Computed values

DFT-PBEsol gives delafossite cuprous aluminate (space group R-3m) ((10-10)-plane biaxial strain: +3%, cell clamped out of plane) a lowest optical phonon frequency at Γ (imaginary shown as negative) of 154.4 1/cm, an ε$_∞$ (isotropic average) of 5.631 and an isotropically averaged refractive index n(λ → ∞) of 2.373. Measurements on unstrained CuAlO2 (R-3m) find an electronic permittivity of 5.1 (single crystal, in the basal plane, fit to refractive-index dispersion from interference fringes).